Computed values

| Crystal | Space group | Case | Theory | Result | lab value |
|---|---|---|---|---|---|
| CoGaMnMo | F$\bar{4}$3m, #216 | - | DFT (PBEsol) | net magnetic moment 0.2 μB per atom | - |
| cubic CaO$_{3}$Ti | Pm$\bar{3}$m, #221 | - | vdW-DF-cx | median energy of the optical transitions 5.585 eV | - |
| Heusler Co$_{2}$MnSi | - | - | DFT (PBEsol) | density 7.764 g/cm³; mean distance to the nearest neighbour 2.407 Å; lattice constant a 5.560 Å; mean distance from Si to its 8 nearest neighbours 2.407 Å | a = 5.64 Å (L2_1 Heusler, powder X-ray diffraction) |
| Bi$_{2}$NbTaTi$_{2}$ | P2$_{1}$/m, #11 | SL with (m, n) = (2, 2) | DFT (r2SCAN) | volume 20 Å³ per atom | - |